| formula | space group | system | functional | remark | result | experiment |
|---|---|---|---|---|---|---|
| TiSiO4 (titanium orthosilicate) | #186 | - | MACE-MPA-0 (machine-learned potential) | without LO-TO splitting | highest optical phonon frequency at Γ 1063 1/cm | - |
| zinc-blende copper monochloride | - | +1.5% [110] uniaxial strain | PBE | - | computed minimum direct band gap 0.511 eV | unstrained CuCl (F-43m): band gap = 3.4 eV (4 K) |
| potassium tantalum bismuth oxide (K2TaBiO6) | #123 | - | PET-OMat-S (machine-learned potential) | - | cell volume per atom 14.3 Å³/atom | - |
| ordered PdGe0.5Si0.5 | #11 | - | PBE | doubtful: it includes the strain energy of another functional's geometry | heat of formation -0.47 eV per atom | - |
| zinc-blende GeC | F-43m | -1.5% biaxial strain in the (110) plane | GLLB-SC | - | computed minimum direct band gap 4.207 eV | - |
| Ag2CuPb intermetallic | #31 | - | r²SCAN | - | cell volume per atom 18.7 Å³/atom | - |
| AlInPSb | #25 | +0.75% biaxial strain parallel to (010) | r²SCAN | - | strain energy per atom 1.176 meV atom⁻¹; mean in-plane stress (negative in compression) 0.923 GPa | - |
| SSeTi | - | atomically thin sheet | r²SCAN | - | CBM depth below vacuum 5.79 eV | - |
| LiIrAl2 intermetallic | #225 | at the lattice parameters of LiIrGa2 | PBE+SOC | - | DOS within ~0.2 eV of E_F 0.400 states/eV per atom; mean carrier speed at the Fermi energy 7.193 10⁵ m/s | - |
| CaZnO2 | P3m1 | -1.5% biaxial strain in the (11-20) plane | MACE-MPA-0 (machine-learned potential) | - | strain energy per atom 1.870 meV atom⁻¹; mean in-plane stress (negative in compression) -1.255 GPa | - |
| 10H-carborundum | #156 | +1.2% biaxial strain parallel to (0001) | PBEsol | - | strain energy per atom 5.393 meV atom⁻¹; mean in-plane stress (negative in compression) 6.811 GPa | - |
| Al3As2P | #44 | - | PBEsol | - | lowest zone-center optical phonon frequency (negative if imaginary) 91.99 1/cm; one-third of the trace of the high-frequency dielectric tensor 9.140; static refractive index n(0) averaged over directions 3.023 | - |